PW91 run on sinoite (disilicon dinitride oxide) (remark: doubtful: it includes the strain energy of another functional's geometry) finished: formation enthalpy = -1.59 eV atom⁻¹ [experiment: formation enthalpy -887.5 kJ/mol, or -1.84 eV/atom (sinoite, 298.15 K)]
PBEsol run on As2In3P in P3m1 finished: average volume per atom = 27.3 Å³/atom
LDA run on ruthenium monoaluminide in P2_13 finished: average volume per atom = 13.4 Å³/atom [experiment: RuAl (Pm-3m): volume 13.39 Å³/atom (diffraction)]
r2SCAN run on BaGa2H2 in P-3m1, uniaxial strain ε = +1.5% along [0001] (remark: without LO-TO splitting) finished: ω_max(Γ) = 1474 1/cm
GFN1-xTB (tight binding) run on anatase (titanium(IV) oxide), +1.6% biaxial (100) strain at constant perpendicular cell length finished: strain energy = 4.014 meV per atom, avg. in-plane stress (+ = tension) = 3.716 GPa
PET-OMAD-S+D3(BJ) (machine-learned potential) run on ordered In0.5Ga0.5Te in P-6m2, +0.8% (0001) biaxial strain finished: average volume per atom = 30.7 Å³/atom
r2SCAN run on STe2Y2 in P-6m2 finished: calculated E_g^dir = 1.839 eV
PET-OMat-S (machine-learned potential) run on TiV2W in Fm-3m (remark: without LO-TO splitting) finished: ω_max(Γ) = 255 1/cm
PBE+D3(BJ) run on TiSeTe in P3m1 finished: formation enthalpy = -0.92 eV atom⁻¹
PBE run on BeO in F-43m, +1.6% biaxial strain in the (111) plane finished: lowest zone-centre optic mode frequency (negative when imaginary) = 650.1 1/cm, direction-averaged optical dielectric constant = 3.116 [experiment: unstrained BeO (P63mc): electronic permittivity 2.9 (square of refractive index)]
LDA run on SnSi4C5 in Imm2, +1% biaxial strain in the (001) plane (remark: doubtful) finished: m_e* = 0.34 mₑ
PBEsol run on MoSi6W2 in C222, +2.4% (100) biaxial strain finished: unit cell dimension a = 4.522 Å, unit-cell parameter b = 8.120 Å, lattice parameter c = 6.748 Å, density = 8.473 g/cm³, mean nearest-neighbor separation = 2.598 Å, shortest center-to-vertex distance in the Si coordination polyhedron = 2.591 Å
HSE06@PBE run on zinc silicon nitride in P3m1, uniaxial strain ε = -0.5% along [0001] finished: calculated VBM–CBM gap = 2.25 eV
PBEsol run on Hf3S8Sn, ultrathin sheet, lattice fixed to that of SnPt3S8 finished: mean nearest-neighbor separation = 2.530 Å, thickness excluding van der Waals radii = 2.983 Å, average nearest-neighbor distance at the 6-coordinate Hf site = 2.529 Å
r2SCAN run on HfMoN2 in P-3m1 finished: DOS at the Fermi level = 0.241 states/eV per atom, average Fermi velocity = 4.120 10⁵ m/s
GFN1-xTB (tight binding) run on zinc-blende SiGe in F-43m, +3.38% shear strain between [110] and [001] finished: lowest zone-centre optic mode frequency (negative when imaginary) = 323.7 1/cm
PBE run on K5NaSe3 in P-62m finished: calculated E_g^dir = 1.168 eV
PBEsol run on L12 Ag3Au finished: DOS near E_F (about ±0.2 eV) = 0.261 states/eV per atom, G_H = 35.68 GPa, aggregate Young's modulus Y (VRH) = 98.23 GPa, c11 = 158.9 GPa, c12 = 119.5 GPa, c44 = 53.10 GPa
SevenNet-l3i5 (machine-learned potential) run on potassium trifluorostannate(II) in Pm-3m finished: formation enthalpy = -2.47 eV atom⁻¹
PBEsol+U run on Ba2TiPbO6 in Fm-3m (remark: without LO-TO splitting) finished: ω_max(Γ) = 742 1/cm
PBEsol run on cubic strontium tin oxide in Pm-3m, at 5 gigapascals finished: average volume per atom = 13.0 Å³/atom [experiment: SrSnO3 (Pnma) at ambient pressure: volume 13.13 Å³/atom (diffraction)]
WC run on CoF6K2Pt in P4/mmm (remark: doubtful: a missing or small moment may come from starting with too little spin, or none) finished: DOS near E_F (about ±0.2 eV) = 0.707 states/eV per atom, spin polarisation in the vicinity of the Fermi level = -81.19 %
PBE run on IrPtSi2 in P21/m, -1% biaxial strain in the (010) plane finished: distance from Ir to its farthest first-shell neighbor = 3.014 Å, strain perpendicular to the (010) plane = 0.934 %
PET-OMAD-S (machine-learned potential) run on Nb4CNS2 in P-3m1, +3.6% shear strain between [1-100] and [0001] finished: strain energy = 6.639 meV per atom, shearing stress = 4.353 GPa